When the (11-20) surface of LaHfAu2Ga2 in P-6m2 (8.9 Å film) is calculated with HSE06, the DOS near EF (about ±0.2 eV) is 0.532 states/eV per atom.
When a Hg-on-Cd substitution (site 2 of 2) in Cd2GeSiP4 in #82 (1 in 10) is calculated with r²SCAN, the theoretical maximum gap around the Fermi energy is 1.581 eV and the theoretical E_gap (HOMO-LUMO) is 1.581 eV.
When a Mg-on-Zn substitution in HfCuZn in #157 (1 in 9) is calculated with r2SCAN+D3(BJ)-ATM, the DOS near EF (about ±0.4 eV) is 0.565 states/eV per atom.
We ran HSE06 on Cs3FeBr5 in I4/mcm and found that its theoretical E_gap (HOMO-LUMO) is 3.411 eV and its maximum spin magnetic moment on a single atom is 3.618 μ_B.
We ran PBEsol on a (001) slab of Hf4S in #13 (11.4 Å film) and found that its theoretical bandgap is 0.00 eV.
When a (110) slab of W8Ru in #139 (13.3 Å film) is calculated with SCAN+rVV10, the DOS near EF (about ±0.2 eV) is 0.830 states/eV per atom.
Measurements on undoped CuGaSe2 (I-42d) find a band gap of 1.7 eV (experimental value quoted from Samanta). When a Ti-on-Ga substitution in chalcopyrite CuGaSe2 (1 in 8) is calculated with HSE06, the theoretical maximum gap around the Fermi energy is 1.500 eV, the theoretical E_gap (HOMO-LUMO) is 1.500 eV, the net μ_spin per cell is 1 μ_B and the maximum spin magnetic moment on a single atom is 0.881 μ_B.
When a (010) slab of Pb3S2Se in #11 (9.0 Å film) is calculated with HSE06 (remark: doubtful: the cells may differ in a second way, such as a distortion that only some of them made, so their differences needn't come from the stated change), the theoretical lowest direct band-gap energy E_dir is 1.429 eV.
We ran DD-RSH-CAM on Zn2SnGeO6 in R3 and found that its theoretical bandgap is 4.47 eV.
Measurements on ZrSe2 (P-3m1) find an ionisation energy of 6.12 eV (single crystal, (001) face, photoemission). We ran rev-vdW-DF2 on a (100) slab of ZrSe2 in #29 (13.3 Å film) and found that its ionization energy is 4.41 eV.
When an In-on-Hf substitution in Hf2Ge in #140 (1 in 16) is calculated with r²SCAN, the DOS near EF (about ±0.4 eV) is 0.448 states/eV per atom.
When Cu substituting for Ni (6-fold site) in Ni2AgAl3 in P3m1 (1 in 8) is calculated with r²SCAN, the DOS near EF (about ±0.4 eV) is 0.464 states/eV per atom.
When neutral Cu on the In site in CuInAl4O8 in #216 (56-atom cell, from the pure elements) is calculated with WC (remark: doubtful: it includes the strain energy of another functional's geometry), the formation energy E_f is 1.35 eV.
When Mg2Zn6SeSTe6 in #8 is calculated with HSE06, the ΔEf is -0.81 eV per atom.
When SnGeS2Se2 in #11 is calculated with r²SCAN (remark: doubtful: it includes the strain energy of another functional's geometry), the ΔEf is -0.30 eV per atom.
We ran PBEsol on SrNiIn4 in #63 and found that its DOS near EF (about ±0.4 eV) is 0.407 states/eV per atom.
Experimentally, ScCuO2 (R-3m) has an optical gap of 3.88 eV (3-layer polytype, powder, UV-vis absorption spectra). When delafossite ScCuO2 in #166 is calculated with HSE06, the theoretical lowest direct band-gap energy E_dir is 3.684 eV.
When a (100) slab of Cu8Ge in #139 (11.4 Å film) is calculated with r²SCAN (remark: doubtful), the DOS near EF (about ±0.2 eV) is 0.285 states/eV per atom.
When a neutral N vacancy defect (next to 2 Al, 1 Ga and 1 In) in In3GaAl4N8 in #81 (32-atom cell, from the pure elements) is calculated with r²SCAN, the formation energy E_f is 4.09 eV.
We ran r2SCAN+D3(BJ) on a sheet of Hf2SSe3 in P2/m (2 layers) and found that its reciprocal of the direction-averaged inverse hole effective mass is 0.209 m_e.
We ran r²SCAN on P substituting for S (site 2 of 3) in Sr2ZnS3 in Pnma (1 in 24) and found that its substitution energy E_sub is 3.21 eV.
We ran PBEsol on IrPdGe in #129 and found that its DOS near EF (about ±0.2 eV) is 0.695 states/eV per atom.
We ran r²SCAN on a (11-20) slab of MgCd2HgTe4 in #160 (6.9 Å film) and found that its E_surf is 0.29 J/m².
When a Cu-on-Ag substitution in CsAgF3 in #12 (1 in 6) is calculated with PBEsol (remark: doubtful), the maximum spin magnetic moment on a single atom is 0.370 μ_B.
We ran LDA on a 2D sheet of CaPS3 in #148 (1 layer) and found that its ionization energy is 7.00 eV.
When a P-on-O substitution (4-fold site) in Ca2ZnO3 in #36 (1 in 24) is calculated with r²SCAN, the a-axis length is 11.16 Å, the lattice constant b is 6.686 Å, the length of lattice vector c is 4.813 Å and the volume change per atom is 1.928 %.
We ran r²SCAN on Y5PdIn4 in P4/mmm and found that its a-axis length is 3.545 Å, its length of lattice vector c is 20.29 Å, its mass density is 6.578 g/cc, its mean nearest-neighbour (NN) spacing is 3.196 Å and its shortest nearest-neighbor distance is 3.028 Å.
We ran r2SCAN+SOC on TiNb3B4 in #25 and found that its DOS near EF (about ±0.4 eV) is 0.272 states/eV per atom.
When Ni8Sb in I4/mmm is calculated with PBEsol+SOC, the DOS near EF (about ±0.2 eV) is 1.439 states/eV per atom, the maximum spin magnetic moment on a single atom is 0.285 μ_B and the largest orbital moment magnitude on any atom is 0.022 μ_B.
We ran r²SCAN on a Ba-on-Rb substitution in RbGaH2 in #62 (1 in 16) and found that its a-axis length is 7.462 Å, its lattice constant b is 4.567 Å, its length of lattice vector c is 9.346 Å, its mean dopant-site bond length (CN = 8) is 2.876 Å and its volume change per atom is 0.299 %.
When a (101) slab of MoNi4 in #87 (11.9 Å film) is calculated with PBEsol, the workfunction is 4.85 eV.
When the (001) surface of ZrBi in P213 (11.5 Å film) is calculated with r2SCAN+rVV10+SOC (remark: doubtful: it includes the strain energy of another functional's geometry), the E_surf is 1.14 J/m².